At the PET-OMAD-S (machine-learned potential) level, K3Cl2Br in I4/mmm shows an incompressibility of 17 GPa.
According to WC, BaAgBi in P63/mmc, #194 has an incompressibility of 42 GPa.
According to MACE-MPA-0+D3(BJ) (machine-learned potential), ScGaAl2O6 in R3, #146 has an incompressibility of 208 GPa.
According to SevenNet-0 (machine-learned potential), cubic perovskite GeTiO3 has an incompressibility of 207 GPa.
At the PBEsol level, cubic perovskite strontium hafnium oxide shows an incompressibility of 174 GPa.
According to MACE-MPA-0 (machine-learned potential), TiZr2Ta5Si4 in Cmm2, #35 has an incompressibility of 185 GPa.
According to PET-OMat-S (machine-learned potential), rocksalt vanadium(III) nitride in Fm-3m, #225 has an incompressibility of 283 GPa. Measurements on VN (Fm-3m) find a bulk modulus of 267.7 GPa (film, from elastic constants measured by line-focus acoustic microscopy).
According to LDA, alpha-stannous selenide has an incompressibility of 38 GPa. When SnSe (Pnma) is measured, the bulk modulus is 31.1 GPa (alpha-SnSe, GeS type, orthorhombic Pnma, synchrotron powder XRD in DAC).
At the r²SCAN+D4 level, BiSbSe3 in R3m shows an incompressibility of 32 GPa.
According to PET-OMat-S (machine-learned potential), W2CoNiSi8 in P2/m has an incompressibility of 166 GPa.
According to PET-MAD-S 1.6 (machine-learned potential), CsRbSCl6 in P42/mmc has an incompressibility of 13 GPa.
At the PBEsol level, simple cubic germanium shows an incompressibility of 81 GPa. When Ge (diamond cubic, Fd-3m) is measured, the bulk modulus is 77 GPa.